Calculated properties

According to M11, orthorhombic magnesium zinc oxide (MgZnO2) (Pmmn, no. 59) (12 GPa) has a calculated Eg of 11.28 eV. When MgZnO2 (alloy, P63mc) is measured, the band gap is 4.5 eV (film).

According to PBEsol+DMFT, cubic indium cobalt bismuth antimonide (In4Co4BiSb3) (P-43m, no. 215) (uniaxial strain ∥ [110]: +2%, transverse dimensions constant) has a calculated Eg of 0.00 eV.

At the optB88-vdW level, cubic intermetallic Nb6InSn (Pm-3, no. 200) shows a calculated Eg of 0.00 eV.

At the DFT-LDA level, monoclinic intermetallic MgAg2Al2 (C2/m, no. 12) (+2.4% biaxial strain parallel to (001)) shows a calculated Eg of 0.00 eV.

At the HSE06 hybrid DFT level, orthorhombic barium copper hafnium sulfide (BaCu2HfS4) (I222, no. 23) (under uniaxial strain of -1.2% in the [100] direction) shows a calculated Eg of 2.41 eV.

According to r2SCAN+rVV10+SOC, tetragonal hafnium antimonide (HfSb2) (P4/nmm, no. 129) has a calculated Eg of 0.00 eV.

According to HSE06 hybrid DFT, tetragonal potassium mercury tin selenide (K2HgSnSe4) (I-42m, no. 121) (1 GPa) has a calculated Eg of 2.42 eV. When K2HgSnSe4 (tetragonal) at ambient pressure is measured, the band gap is 2.01 eV.

According to DFT (PBEsol), Ag2ZnSiS2Se2 (Fmm2) has a calculated Eg of 0.49 eV.

At the DFT-LDA level, orthorhombic intermetallic PtAu2 (Cmcm, no. 63) shows a calculated Eg of 0.00 eV.

According to r2SCAN0, CdI2-type SiS2 (P-3m1) has a calculated Eg of 3.22 eV.

According to DFT (PBEsol), monoclinic rubidium thorium gold selenide (Rb2ThAu2Se4) (C2/m, no. 12) has a calculated Eg of 0.54 eV.

At the HSE06 hybrid DFT level, tetragonal silver aluminum tin sulfide (AgAlSnS4) (I-4, no. 82) (-0.8% biaxial strain parallel to (001)) shows a calculated Eg of 2.83 eV.

At the HSE06@PBE level, GaAlN2 (P3m1) (at 12 GPa) shows a calculated Eg of 4.70 eV.

According to AK13, hexagonal lithium tantalum niobium oxide (Li2TaNbO4) (P-6m2, no. 187) (periodic 1/1 multilayer) has a calculated Eg of 1.67 eV.

At the HSEsol level, tetragonal intermetallic In2PdNi (P4/mmm, no. 123) (sheared by +4.5% between the [001] and [100] axes) shows a calculated Eg of 0.00 eV.

According to DD-RSH-CAM, monoclinic Ge3 O4 (P2_1/c, no. 14) has a calculated Eg of 3.77 eV.

At the PBEsol+DMFT level, CrB-type VB shows a calculated Eg of 0.00 eV. In experiments on it, the band gap is 0 eV (metallic, no gap).

At the BEEF-vdW level, VNb2 (I4/mmm) (on the lattice of VMo2) shows a calculated Eg of 0.00 eV.

According to HISS, rhombohedral Au1 Lu1 S1 Te1 (R-3m, no. 166) has a calculated Eg of 0.88 eV.

At the rVV10 level, HfZr4Se10 (P-3m1) (+1% uniaxial strain along [11-20]) shows a calculated Eg of 0.24 eV.

At the HSE06 hybrid DFT level, orthorhombic yttrium iridium boride (YIr2B2) (Fddd, no. 70) shows a calculated Eg of 0.00 eV.

At the RS-DDH level, monoclinic Al1 Si1 Te1 (C2/m, no. 12) shows a calculated Eg of 1.48 eV.

At the GLLB-SC level, tetragonal tin sulfide (SnS2) (I-42d, no. 122) shows a calculated Eg of 3.58 eV. In the lab, SnS2 (CdI2 type, P-3m1) shows a band gap of 2.22 eV (single crystal, 300 K, indirect, allowed transitions, optical absorption).

At the HISS+SOC level, orthorhombic intermetallic LaAg3Al2 (Cmmm, no. 65) shows a calculated Eg of 0.00 eV.